DFT results

At the r2SCAN level, the (101̄1) surface plane of RhPd₃ZnIn₃ intermetallic (space group No. 166) shows a surface energy of 0.97 J/m².
At the PBEsol level, CsIr₄Ga₄ intermetallic (space group No. 123) shows a shear modulus of 43 GPa and a Young's modulus of 101 GPa.
At the r2SCAN+rVV10 level, ordered Mg₀.₅Cd₀.₅Te₀.₂₅S₀.₇₅ (space group No. 31) shows a density of 3.97 g/cm³, an energy above competing phases of 84 meV/atom and a cohesive energy of 3.34 eV/atom.
According to r2SCAN+rVV10, K4PdPtAs4 (space group C2/m) has a calculated band gap of 0.57 eV.
At the r2SCAN level, the (100) surface plane of TlGaO₂ (thallium gallium oxide) (space group No. 46) shows a surface energy of 0.84 J/m².
According to r2SCAN+rVV10, BaZn₃S₄ (barium zinc sulfide) (space group No. 152) has a shear modulus of 31 GPa and a Young's modulus of 80 GPa.
At the r2SCAN level, the (111) surface of HfNi (space group Pmma) (no spin) shows a work function of 3.92 eV.
According to the study of a defect (r2SCAN, against HSE06's band edges), N vacancy in Mg3AsN (space group R-3c) has a defect's formation energy in mid-gap, under the growth that favours it of 0.66 eV.
At the r2SCAN+rVV10 level, V_S[0] in Ca₄Mg₂Sb₂S₃ (space group No. 164) (S-rich growth conditions) shows a formation energy of 5.32 eV.
According to r2SCAN+rVV10, Li₂BeGeTe₄ (space group No. 82) has a bulk modulus of 33 GPa.
In experiments on BaCd2As2 (P-3m1), the band gap is 0.73 eV (powder, photoluminescence). At the HSE06 level, BaCd₂As₂ (barium cadmium arsenide) (space group No. 139) shows a calculated least direct gap of 0.70 eV.
According to r2SCAN, Cu3PO4 (space group I-42m) has a volume of 11.2 Å³ per atom.
According to HSE06, Ba2VSe4 (space group P21/m) has a calculated least direct gap of 1.71 eV and a calculated band gap with spin-orbit coupling of 1.68 eV.
According to r2SCAN+rVV10, CsSrMgF₅ (cesium strontium magnesium fluoride) (space group No. 129) has a volume of 15.1 Å³ per atom.
At the r2SCAN+rVV10 level, CsTi2W5Bi (space group P4/nmm) shows a net magnetic moment of 0.00 μB per atom.
At the r2SCAN level, BaLuHO₂ (space group No. 144) shows a volume of 15.7 Å³ per atom.
At the r2SCAN level, the (102̄) surface plane of K₂MgSn intermetallic (space group No. 11) shows a surface energy of 0.27 J/m².
According to HSEsol, Zn₄SnP₂S₃ (space group No. 119) has a volume of 20.5 Å³ per atom.
According to HSE06, Ba3PbBi4O12 (space group P1) has a calculated least direct gap of 1.53 eV.
At the HSE06 level, ordered Sn₀.₅Ge₀.₅OF₂ (space group No. 2) shows a volume of 12.5 Å³ per atom.
According to PBEsol, Y₂Mg₁₁Si (yttrium magnesium silicide) (space group No. 129) has a bulk modulus of 44 GPa.
According to r2SCAN, CaY3Ge3 (space group R3c) has a net magnetic moment of 0.00 μB per atom.
At the r2SCAN level, CsLuSc₂Hf₂N₆ (space group No. 164) shows a density of 8.53 g/cm³, an energy above competing phases of 21 meV/atom and a cohesive energy of 6.34 eV/atom.
At the r2SCAN+rVV10 level, ordered Mg₀.₅Zn₀.₅Se (space group No. 33) shows a bulk modulus of 58 GPa.